Computed values

r2SCAN run on Zr₂B (space group P6₃/mmc) finished: average volume per atom = 17.0 Å3/atom
PBE run on K3BP2 (space group R-3c) finished: average volume per atom = 31.3 Å3/atom [expt.: K3BP2 (C2/c): volume 29.20 Å³/atom (diffraction)]
r2SCAN+rVV10 run on K₂FeGaO₄ (space group P1) finished: average volume per atom = 15.2 Å3/atom
r2SCAN+rVV10 run on Ag2PdF4 (space group P4/mmm) finished: average volume per atom = 14.7 Å3/atom
r2SCAN run on Sr4FeOS4 (space group P63mc) finished: average volume per atom = 24.1 Å3/atom
PBE run on Dy2Ni3B6 (space group Cmmm) finished: average volume per atom = 10.6 Å3/atom
r2SCAN run on KTlH2S2 (space group I4/m) finished: average volume per atom = 21.2 Å3/atom
r2SCAN+rVV10 run on RbLu₂ScO₅ (space group P6̄m2) finished: average volume per atom = 14.4 Å3/atom